orthorhombic O₂PtRb₂ (space group Immm, No. 71) was studied in HSE06 hybrid DFT, where its calculated smallest direct gap equals 3.358 eV. Within CAM-B3LYP, monoclinic ordered Al₀.₂₅Ga₀.₇₅P₀.₅Sb₀.₅ (space group C2, No. 5) (-3% isotropic strain within the (100) plane) is found to have a calculated smallest direct gap of 4.455 eV. half-Heusler AsCoTi was studied in GGA-PBEsol, where its formation energy equals -0.91 eV/atom. Within N12, cubic CdH₆IrK (space group F-43m, No. 216) is found to have a mean electron effective mass of 1.07 m_e. Measurements on In2O3 (cubic, Ia-3) find a band gap of 2.8 eV. Within GW (G0W0@PBE), In2O3 (space group Pbcn) is found to have a calculated band gap of 1.87 eV. β-CsH₃Si was studied in r2SCAN meta-GGA, where its transverse speed of sound in a polycrystal equals 1.470 km/s and its elastic Debye temperature equals 176.0 K. Experiment gives Cu2GeS3 (Cc) a band gap of 1.65 eV (powder, 295 K, quantum-efficiency edge). orthorhombic copper germanium sulphide (Cu₂GeS₃) (space group Cmc2₁, No. 36) was studied in HISS, where its calculated band gap equals 2.00 eV. Within HSE06 hybrid DFT, triclinic ordered Mg₀.₂₅Zn₀.₇₅GeAs₂ (space group P1, No. 1) is found to have a formation energy of -0.26 eV/atom. tetragonal Pb₄Se₄TeZn (space group I4/m, No. 87) was studied in GGA-PBEsol, where its lowest optical phonon at the zone centre (negative if imaginary) equals -71.00 cm⁻¹. ZrHfNi2Ge4 (space group P4mm) was studied in GGA-PBEsol, where its volume equals 15.6 Å³/atom. Within r2SCAN meta-GGA, rhombohedral ordered GaP₀.₁₂₅As₀.₈₇₅ (space group R3m, No. 160) is found to have a calculated band gap of 1.07 eV. GaAl2Ge (space group R3m) was studied in rev-vdW-DF2, where its formation energy equals 0.06 eV/atom. Within HSE06 hybrid DFT, rhombohedral Co₂Cu₃NiSn₆ (space group R-3, No. 148) (at 16 GPa) is found to have a volume of 15.7 Å³/atom. tetragonal EuIn₂Mg₆ (space group P4/mmm, No. 123) was studied in PET-OMat-S (machine-learned potential), where its formation energy equals -0.14 eV/atom. Within GGA-PBEsol, orthorhombic CoMn₂Sn₃ (space group Cmmm, No. 65) is found to have a lowest optical phonon at the zone centre (negative if imaginary) of 90.27 cm⁻¹. Within GGA-PBEsol, tetragonal Ge₂PdPtTi₂ (space group P-4m2, No. 115) (remark: doubtful) is found to have a mean electronic relative permittivity of 20.30 and a long-wavelength refractive index (mean over directions) of 4.506. Within GGA-PBEsol, tetragonal Al₅AsBi₂P₂ (space group I-4m2, No. 119) is found to have a lowest optical phonon at the zone centre (negative if imaginary) of 29.64 cm⁻¹. tetragonal Au₂CuZn (space group I-4m2, No. 119) was studied in r2SCAN meta-GGA, where its density of states within about 0.2 eV of the Fermi level equals 0.281 states/eV per atom, its mean Fermi velocity equals 11.90 10⁵ m/s, its Drude plasma energy (mean over directions) equals 8.305 eV, its Drude plasma energy (in the basal plane) equals 7.961 eV, its Drude plasma energy (along c) equals 8.954 eV and its resistivity times mean free path, ρλ (mean over directions) equals 8.581 10⁻¹⁶ Ω m². Within Stillinger-Weber (force field), trigonal ordered Cd₀.₅Zn₀.₅S₀.₅Se₀.₅ (space group P3m1, No. 156) (-2.4% isotropic strain within the (0001) plane) is found to have an energy relative to the unstrained cell of 11.64 meV/atom and a mean in-plane stress, positive in tension of -3.289 GPa. Within PET-MAD-S 1.6 (machine-learned potential), NaAlS2 (space group P-3m1) is found to have a volume of 18.0 Å³/atom. Within GGA-PBEsol, delafossite CuLaO₂ (space group R-3m, No. 166) (+2% [11-20] uniaxial strain) is found to have a lowest optical phonon at the zone centre (negative if imaginary) of 111.7 cm⁻¹. Within PET-MAD-S 1.6 (machine-learned potential), alpha-elemental tin (space group Fd-3m, No. 227) (+2% isotropic strain within the (111) plane) is found to have an energy relative to the unstrained cell of 7.216 meV/atom and a mean in-plane stress, positive in tension of 1.572 GPa. Within r2SCAN meta-GGA, Tl3In2Cl2Br3 (space group Cm) (-2.4% biaxial strain in the (001) plane) (remark: without LO-TO splitting) is found to have a highest zone-center phonon frequency of 129 cm-1. Within PET-OMat-S (machine-learned potential), orthorhombic ordered Sn₀.₁₂₅Ge₀.₂₅Si₀.₆₂₅ (space group Pmm2, No. 25) (-3.6% isotropic strain within the (100) plane) is found to have a volume of 21.8 Å³/atom. tetragonal CHfInSc₂ (space group P4/mmm, No. 123) (+1.5% [110] uniaxial strain) was studied in MACE-MPA-0 (machine-learned potential), where its energy relative to the unstrained cell equals 2.502 meV/atom and its uniaxial stress, positive in tension equals 2.830 GPa. tetragonal AuCuGeS₄Zn (space group I-4, No. 82) was studied in r2SCAN meta-GGA, where its formation energy equals -0.44 eV/atom. tetragonal C₂CoSc (space group P4/nmm, No. 129) was studied in HSE06 hybrid DFT, where its calculated band gap equals 0.00 eV. monoclinic AuLiPbTe₂ (space group P2/c, No. 13) was studied in r2SCAN meta-GGA, where its mean electronic relative permittivity equals 10.71 and its long-wavelength refractive index (mean over directions) equals 3.273. Within HSE06 hybrid DFT, BaCaAu2Ag2 (space group P-3m1) (remark: without LO-TO splitting) is found to have a highest zone-center phonon frequency of 169 cm-1. Within HSE06 hybrid DFT, monoclinic Ca₃PbSn₂Te₆ (space group C2/m, No. 12) (+1% biaxial (001) strain at constant perpendicular cell length) (remark: without LO-TO splitting) is found to have a highest zone-center phonon frequency of 160 cm-1. Within GGA-PBEsol, tetragonal AuLiZr (space group I4mm, No. 107) is found to have a bulk modulus of 97 GPa. Within PET-OMat-S+D3(BJ) (machine-learned potential), rhombohedral magnesium gallium selenide (MgGa₂Se₄) (space group R-3m, No. 166) is found to have a volume of 24.1 Å³/atom.